Computed values

Q: What does DFT-r2SCAN give for Mg2Pd3Zn4(010) surface (C2/m) (5.9 Å film)?
A: The surface energy γ is 1.3 J/m2.

Task: estimate the MACE-MPA-0 (machine-learned potential) result for S at the O position (4-fold site) in O12UY6 (R-3) (1 in 24).
Answer: substitution energy 4.1 eV

Task: estimate the DFT-PBEsol result for O4Sn3 (P21/c).
Answer: computed maximum bandgap in the neighbourhood of the Fermi energy 1.706 eV and computed energy separation between the highest filled and lowest empty states 1.706 eV
Experiment gives O4Sn3 (P21/c) a band gap of 2.46 eV (powder, nanostructure, UV-vis diffuse reflectance).

Q: What does r2SCAN+rVV10 give for a neutral Sc-on-La antisite in LaNi4Sc (F-43m) (24-atom cell)?
A: The near-Fermi-level density of states (DOS, window half-width ≈ 0.4 eV) is 0.697 states/eV per atom.

Task: estimate the DFT-r2SCAN result for Mn at the Bi position (site 2 of 2) in rhombohedral BaBiO3 (1 in 6) (remark: doubtful: the moment doesn't fit the electron count, so bands are partly filled on this k-mesh).
Answer: total spin magnetic moment of the cell 3.075 μB and maximum site-projected spin moment 2.808 μB

Q: What does DFT-HSE06 give for CMn2Zn(11-20) surface (R3m) (5.6 Å film)?
A: The near-Fermi-level density of states (DOS, window half-width ≈ 0.2 eV) is 0.282 states/eV per atom, the spin polarization near the Fermi level is 15.18 % and the maximum site-projected spin moment is 3.276 μB.

Task: estimate the DFT-PBEsol result for Al10CuPtW4 (I4/mmm).
Answer: bulk modulus 169 GPa

Task: estimate the DFT-HSE06 result for La2PdRh2(100) surface (P4/mbm) (11.0 Å film).
Answer: computed E_gap 0.0 eV

Q: What does DFT-r2SCAN give for the (110) surface of Zr2NbIn (P4/mmm) (7.5 Å film)?
A: The surface energy γ is 1.7 J/m2.

Q: What does DFT-PBEsol give for a neutral vacant Nb site in Nb3Pt2Ta3 (R32) (32-atom cell)?
A: The near-Fermi-level density of states (DOS, window half-width ≈ 0.4 eV) is 0.911 states/eV per atom.

Task: estimate the DFT-r2SCAN result for S at the N position (site 3 of 7) in CN7V2W6 (P3m1) (14.3% S).
Answer: lattice parameter a 2.863 angstrom, c 23.25 angstrom, average nearest-neighbor distance at the 6-coordinate dopant site 2.525 angstrom and relative change in volume per atom 4.971 %

Q: What does DFT-HSE06 give for W at the Mg position in CaTi2O4-type Al2MgO4 (1 in 6)?
A: The computed maximum bandgap in the neighbourhood of the Fermi energy is 4.003 eV, the computed energy separation between the highest filled and lowest empty states is 1.900 eV, the total spin magnetic moment of the cell is 2 μB and the maximum site-projected spin moment is 1.117 μB.

Task: estimate the DFT-PBEsol result for a neutral vacant Au site (site 3 of 5) in Au15Pt (P-6m2) (32-atom cell).
Answer: near-Fermi-level density of states (DOS, window half-width ≈ 0.4 eV) 0.339 states/eV per atom

Q: What does DFT-r2SCAN give for Cu4La3Ru2 (C2/m)?
A: The volume per atom is 21 A^3/atom.

Q: What does MACE-MPA-0 (machine-learned potential) give for AgAu3O4 (P-1)?
A: The volume per atom is 16 A^3/atom.

Task: estimate the r2SCAN+SOC result for Pb at the Al position in AlAuCa (P4/nmm) (1 in 8).
Answer: near-Fermi-level density of states (DOS, window half-width ≈ 0.4 eV) 0.417 states/eV per atom